Calculated properties

crystal & space group & case & experiment & functional & remark & result \\
\hline
chalcopyrite ZnGeAs$_{2}$ & - & - & band gap 1.15 eV & HISS & - & computed lowest direct bandgap 1.503 eV \\
ordered Ga$_{0.2}$Al$_{0.8}$As & I$\bar{4}$m2, no. 119 & - & - & PET-OMAD-S (machine-learned potential) & without LO-TO splitting & highest phonon wavenumber at q = 0 (without LO–TO splitting) 385 cm⁻¹ \\
Sr3Ga3Ge2SbO14 & P321 & +1.5% biaxial strain in the (0001) plane & - & r2SCAN & - & static dielectric constant ε$_{0}$ 13.0 \\
chalcopyrite CuBS$_{2}$ & - & +3% biaxial strain in the (110) plane, other dimensions held & unstrained CuBS2 (I-42d): band gap 3.61 eV (powder, UV-Vis diffuse reflectance) & GW (G0W0@HSE06) & - & computed lowest direct bandgap 2.939 eV \\